{"formula": "Zn₂TaN₃", "sg": "#36", "xc": "HSE06", "calculated direct gap Eg^dir [eV]": 3.67, "calculated band gap including spin-orbit coupling [eV]": 3.58, "mass density [g/cm3]": 7.71, "ΔE vs. competing phases [meV per atom]": -66, "expt.": "Zn2TaN3 (alloy, P63mc): band gap = 2.4 eV (film, UV-Vis absorption)"}